{"compound": "tetragonal HfPt2Au", "space_group": "P4/mmm", "method": "LAK", "density of states within about 0.2 eV of the Fermi level [states/eV per atom]": 0.782, "mean Fermi velocity [10⁵ m/s]": 2.798}
{"compound": "tetragonal Ba2ScO3F", "space_group": "P4/nmm", "method": "SevenNet-l3i5 (machine-learned potential)", "shear modulus (Hill average) [GPa]": 39.71, "Young's modulus (Hill average) [GPa]": 101.7, "elastic constant C11 [GPa]": 140.0, "elastic constant C12 [GPa]": 54.92, "elastic constant C13 [GPa]": 49.53, "elastic constant C33 [GPa]": 111.8}
{"compound": "rhombohedral ordered Mg0.25Cd0.75S", "space_group": "R3m", "system": "biaxially strained by -4.5% in the (10-10) plane", "method": "DFT-r2SCAN", "lowest optical phonon at the zone centre (negative if imaginary) [cm⁻¹]": 28.13}
{"compound": "monoclinic Y2ZnIn3", "space_group": "Cm", "system": "lattice fixed to that of Ca2ZnIn3", "method": "DFT-PBEsol", "density of states within about 0.2 eV of the Fermi level [states/eV per atom]": 0.578, "Drude plasma energy (mean over directions) [eV]": 3.513, "resistivity times mean free path, ρλ (mean over directions) [10⁻¹⁶ Ω m²]": 20.59}
{"compound": "tetragonal KNaLiVS4", "space_group": "I-4", "method": "DFT (LDA)", "hole mass (harmonic mean over directions) [m_e]": 2.382}
{"compound": "cubic Mo6RhCu", "space_group": "Pm-3", "method": "DFT (LDA)", "density of states within about 0.2 eV of the Fermi level [states/eV per atom]": 1.093}
{"compound": "tetragonal TiPd3", "space_group": "I4/mmm", "method": "LDA (VWN)", "density of states within about 0.2 eV of the Fermi level [states/eV per atom]": 0.550, "mean Fermi velocity [10⁵ m/s]": 3.410}
{"compound": "In2BiSbSe4", "space_group": "P2/m", "system": "+1.6% biaxial strain in the (001) plane, other dimensions held", "method": "PET-OMAD-S (machine-learned potential)", "lowest optical phonon at the zone centre (negative if imaginary) [cm⁻¹]": 26.62}
{"compound": "cubic perovskite SrSiO3", "method": "DFT-PBEsol", "volume [Å³/atom]": 9.8, "measured": "SrSiO3 (C2/c): volume = 14.87 Å³/atom (293 K, diffraction)"}
{"compound": "orthorhombic MgCaZn3O5", "space_group": "Imm2", "method": "SevenNet-l3i5 (machine-learned potential)", "lowest optical phonon at the zone centre (negative if imaginary) [cm⁻¹]": 68.42}
{"compound": "tetragonal Cs4OI2", "space_group": "I4/mmm", "method": "AM05", "mean electron mass [m_e]": 0.33}
{"compound": "orthorhombic TiTaAl2", "space_group": "Cmmm", "method": "WC", "calculated band gap [eV]": 0.00}
{"compound": "cubic Ti2MoPt", "space_group": "Fm-3m", "system": "lattice fixed to that of Hf2MoPt", "method": "DFT-HSE06", "density of states within about 0.2 eV of the Fermi level [states/eV per atom]": 0.225, "mean Fermi velocity [10⁵ m/s]": 3.093}
{"compound": "rhombohedral InAlS3", "space_group": "R32", "method": "DFT-PBEsol", "lowest optical phonon at the zone centre (negative if imaginary) [cm⁻¹]": 86.77}
{"compound": "trigonal LiScTe2", "space_group": "P-3m1", "method": "MACE-MPA-0 (machine-learned potential)", "elastic constant C44 [GPa]": 19.68, "Poisson's ratio (Hill average)": 0.236, "longitudinal speed of sound in a polycrystal [km/s]": 3.721, "transverse speed of sound in a polycrystal [km/s]": 2.188, "elastic Debye temperature [K]": 243.8}
{"compound": "hexagonal YNbN2", "space_group": "P63/mmc", "system": "biaxially strained by +4.5% in the (0001) plane", "method": "optB86b-vdW", "calculated smallest direct gap [eV]": 0.399}
{"compound": "orthorhombic Sc4BS3", "space_group": "Cmmm", "method": "optB88-vdW", "energy of formation [eV/atom]": -1.78}
{"compound": "tetragonal ordered InAs0.2Sb0.8", "space_group": "I-4m2", "method": "PET-MAD-S 1.6 (machine-learned potential)", "volume [Å³/atom]": 33.6}
{"compound": "L12 MnPt3", "method": "DFT-HSE06", "remark": "without LO-TO splitting", "top optical phonon [cm-1]": 213}
{"compound": "tetragonal MgCu2PbTe4", "space_group": "I-42m", "method": "DFT-PBEsol", "remark": "without LO-TO splitting", "top optical phonon [cm-1]": 271}
{"compound": "GeSi2C3", "space_group": "Cm", "method": "DFT-PBEsol", "shortest distance from Si to its first shell of neighbours [Å]": 1.908, "longest distance from Si to its first shell of neighbours [Å]": 1.933}
{"compound": "RbKO2", "space_group": "C2/c", "system": "+1.5% uniaxial strain along [001]", "method": "DFT (LDA)", "calculated smallest direct gap [eV]": 2.004}
{"compound": "AgAu2TlTiS4", "space_group": "P-42m", "method": "DFT-PBEsol", "static permittivity": 10.7}
{"compound": "cubic TiCu2Al", "space_group": "Fm-3m", "system": "under uniaxial strain of -1.5% in the [110] direction", "method": "DFT (LDA)", "density of states within about 0.2 eV of the Fermi level [states/eV per atom]": 0.404, "mean Fermi velocity [10⁵ m/s]": 5.126, "energy relative to the unstrained cell [meV/atom]": 1.463, "uniaxial stress, positive in tension [GPa]": -2.561}
{"compound": "Cu2ZnI4", "space_group": "P-42m", "method": "MS-B86bl", "energy of formation [eV/atom]": -0.27}
{"compound": "tetragonal ordered Ba0.5Ca0.5WS4", "space_group": "I-4", "method": "DFT-r2SCAN", "energy of formation [eV/atom]": -1.16}
{"compound": "Be4CdZn3Te8", "space_group": "P3m1", "method": "PET-MAD-S 1.6 (machine-learned potential)", "energy of formation [eV/atom]": -0.48}
{"compound": "tetragonal GeSi5", "space_group": "I-4m2", "method": "DFT-r2SCAN", "volume [Å³/atom]": 20.5}
{"compound": "orthorhombic CuCrO2", "space_group": "Cmcm", "system": "under uniaxial strain of -1.5% in the [100] direction", "method": "PET-OMat-S (machine-learned potential)", "highest zone-centre vibration of the computed cell [cm⁻¹]": 732.3}
{"compound": "trigonal Sn2TiS3Se3", "space_group": "P3m1", "method": "r2SCAN+D3(BJ)", "energy of formation [eV/atom]": -0.80}
{"compound": "tetragonal Nb3Au2", "space_group": "I4/mmm", "system": "under uniaxial strain of +3% in the [100] direction", "method": "DFT-HSE06", "calculated band gap [eV]": 0.00}
{"compound": "tetragonal ordered Ba0.5Ca0.5Mg3La2", "space_group": "I4/mmm", "method": "DFT-HSE06", "density of states within about 0.4 eV of the Fermi level [states/eV per atom]": 0.791, "shear modulus (Hill average) [GPa]": 18.22, "Young's modulus (Hill average) [GPa]": 45.05, "highest zone-centre vibration of the computed cell [cm⁻¹]": 199.8, "energy of mixing from BaMg3La2 and CaMg3La2 in the P4/mmm structure [meV/atom]": 2.757, "Poisson's ratio (Hill average)": 0.236}